DFT results

PBE run on TlIn3PAs3 (Amm2) finished: calculated bandgap = 0.00 eV
PW91 run on titanium molybdenum nitride (Ti4MoN5) (R-3m) finished: DOS within ~0.2 eV of EF = 0.426 states/eV per atom
LDA run on TaTeSe, 2D form finished: electron work function = 5.35 eV
MS2 run on ordered W0.75Mo0.25Te2 (Pm) finished: DOS within ~0.4 eV of EF = 0.297 states/eV per atom
PBEsol run on rock-salt InN (remark: doubtful) finished: electronic DOS g(EF) = 0.006 states/eV per atom
PBE run on GaAlN2 (P3m1) finished: calculated lowest direct bandgap = 2.740 eV
PET-OMat-S (machine-learned potential) run on platinum silicide (Pt2Si) (P63/mmc), at a pressure of 8 GPa finished: V/N = 14.6 Å^3/atom; vs experiment: Pt2Si (I4/mmm) at ambient pressure: volume 15.49 Å³/atom (diffraction)
PBE run on orthorhombic ZnGeN2 (Pna21) finished: a-axis length = 5.511 Å, unit cell dimension b = 6.496 Å, c-axis length = 5.249 Å, density = 5.869 g/cm^3, average nearest-neighbour interatomic distance = 1.919 Å; vs experiment: a = 5.467, b = 6.446, c = 5.191 Å (powder XRD, on the paper's own axes)